Simulation summary

Ca2MnO5Ti (#46) by r2SCAN+U → B_0 130 GPa
Co6P4Y (#187) by r2SCAN meta-GGA → B_0 200 GPa
LaAuO3 (Pbcm) by r2SCAN meta-GGA → volume per atom 15 A^3/atom [measured: volume = 15.02 Å³/atom (diffraction)]
C14 TiCr2 (P63/mmc) by r2SCAN, with independent particles → film extinction coefficient at 365 nm 3.55, film n at 365 nm 3.23
Al2As4Ca3 (#15) by r2SCAN meta-GGA → formation energy from the elements -1.1 eV per atom
Zr2TiC3 (P-3m1) by r2SCAN meta-GGA → mass density 6.09 g/cm^3, energy above the lowest-energy combination of other phases 56 meV/atom, cohesive energy per atom 7.42 eV per atom, electronic density of states at the Fermi level N(E_F) 0.13 per eV per atom
As3CsO12Zr2 (#167) by GLLB-SC → theoretical energy gap at the GLLB-SC level 8.27 eV
AsAu3Sr2(131) slab (#69) by r2SCAN meta-GGA → vacuum work function 3.3 eV
Hf3AlO (Cmcm) by DFT (PBEsol) → formation energy from the elements -1.3 eV per atom
Lu6O12W (#148) by DD-RSH-CAM with spin-orbit coupling → theoretical DD-RSH-CAM direct–fundamental gap difference E_g,dir − E_g 0.07 eV
CTiZr (#74), spin-orbit: if heavy by phonons alone in r2SCAN, at 300 K → resistivity due to electron-phonon scattering at 300 K 46.64 μΩ cm, conduction-electron mean free path at 300 K calculated with r2SCAN plus any correction for spin-orbit interaction 8.2 nm
BaCu2GeSe4 (P3121) by derived from AMSET without the carriers' screening of phonons (r2SCAN's bands fitted to HSE06's, with spin-orbit coupling), and from the phonons' Boltzmann equation (r2SCAN) → maximum p-type thermoelectric figure of merit at 900 K (κ_L scaled from 300 K) 0.73
Cs2Cu2Se4Ti (#132) by Boltzmann equation in r2SCAN → proportion of κ_L due to wave-like phonon tunnelling at 300 K (Boltzmann equation, r2SCAN) 7.00 %, κ_L,max/κ_L,min at 300 K (r2SCAN, BTE) 1.58, lowest directional κ_L at 300 K (r2SCAN, phonon BTE) 1.02 W/m-K, mean relative phonon linewidth at 300 K (BTE, r2SCAN) 2.40 %, avg. lattice thermal conductivity (LTC) at 300 K with the r2SCAN meta-GGA 1.42 W/m-K
HfO4Sr2 (#138) by r2SCAN0 → magnetization M 0.0 Bohr magnetons per atom
Cr4MnS8Zn (#216) by Boltzmann equation in r2SCAN (remark: without scattering by spins) → κ_L,max/κ_L,min at 300 K (r2SCAN, BTE) 1.00, lowest directional κ_L at 300 K (r2SCAN, phonon BTE) 17.07 W/m-K, avg. lattice thermal conductivity (LTC) at 300 K with the r2SCAN meta-GGA 17.1 W/m-K
IrOsSc2 (#225) by r2SCAN meta-GGA → ρ_ph(300 K) along the best-conducting direction (r2SCAN) 3.28 μΩ cm
HfTi2O (C2/c) by r2SCAN meta-GGA → theoretical energy band gap 0.0 eV
Zn2In2O5 (Cm) by r2SCAN meta-GGA → magnetization M 0.0 Bohr magnetons per atom
AsNiO4Tl (#148) by HSE06 hybrid DFT → theoretical energy band gap 4.5 eV
Ge3Te4 (#166) by r2SCAN+rVV10 → magnetization M 0.0 Bohr magnetons per atom
2H-Se2Ta (#194), wavelength: 775, thickness: 10 by r2SCAN meta-GGA → lowest principal plasma energy 1.06 eV, intermediate-to-maximum principal plasma frequency ratio 1, width of the transparency window above the lowest plasmon 0.50 eV, reflectance R at λ = 775 nm 24 %, plasmonic figure of merit −ε′/ε″ at 775 nm 0.00, CIE 1976 lightness (L*) 59
S2SeZn3 (#9) by r2SCANh → static dielectric constant 9
Pd2Tl (#62) by r2SCAN meta-GGA → B_0 129 GPa
CaSmGa3O7 (Cmm2) by r2SCAN meta-GGA → volume per atom 13 A^3/atom